Computed values

Crystal	Space group	System	experiment	Functional	Remark	Result
Cd3ZnS2Te2	Pmm2	-	-	r²SCAN	-	volume 28 Å³/atom
RbK2P	#225	-	-	GGA-PBEsol	-	volume 31 Å³/atom
TiCo2Al3	P4/mmm	-	-	r²SCAN	-	resistivity at 300 K 14 μΩ cm
MgY2HfO6	R-3	on the lattice of MgLa2HfO6	-	mBJ	-	calculated smallest direct gap 5.988 eV
YIn2AlN4	Pmm2	-	-	GGA-PBEsol	-	transverse speed of sound in a polycrystal 2.890 km/s; elastic Debye temperature 396.1 K
Ca2ZrTiO6	#12	-	-	SevenNet-l3i5 (machine-learned potential)	-	shear modulus (Hill average) 81.71 GPa; Young's modulus (Hill average) 209.7 GPa; Poisson's ratio (Hill average) 0.283; longitudinal speed of sound in a polycrystal 8.038 km/s; transverse speed of sound in a polycrystal 4.420 km/s; elastic Debye temperature 631.8 K
SrMg2PAs	#156	keeping the CaMg2PAs lattice	-	GW (G₀W₀@HSE06)	-	calculated smallest direct gap 3.338 eV
YNiO3	R-3c	-	-	r²SCAN	-	density of states within about 0.2 eV of the Fermi level 0.347 states/eV per atom
LaScIn2O6	#148	-	-	optPBE-vdW	-	lowest optical phonon at the zone centre (negative if imaginary) 104.5 cm⁻¹
LaPtCu2	R3m	on the lattice of LaNiCu2	-	WC	-	density of states within about 0.2 eV of the Fermi level 0.424 states/eV per atom; mean Fermi velocity 4.608 10⁵ m/s
BaCaAg2As2	#164	+2% equibiaxial strain in (11-20)	-	GGA-PBEsol	doubtful: differences from other cells or methods may come from unequal k-meshes, smearings or other settings	lowest optical phonon at the zone centre (negative if imaginary) 31.43 cm⁻¹
LiVTe2	#194	+2% equibiaxial strain in (0001)	-	HSE06	without LO-TO splitting	highest zone-center phonon 336 cm-1
YMgB4	#191	superlattice with 2/2 periodicity	-	LDA	-	volume 10 Å³/atom
NbMoS3Se	#156	-	-	rVV10	-	bulk modulus 54 GPa
ScAu4	#87	-	formation enthalpy = -286.5 kJ/mol (high-temperature direct synthesis calorimetry)	GGA-PBEsol	-	formation energy -0.6 eV/atom
Ni4ZnAs3	#187	-	-	LDA	-	density of states within about 0.2 eV of the Fermi level 0.622 states/eV per atom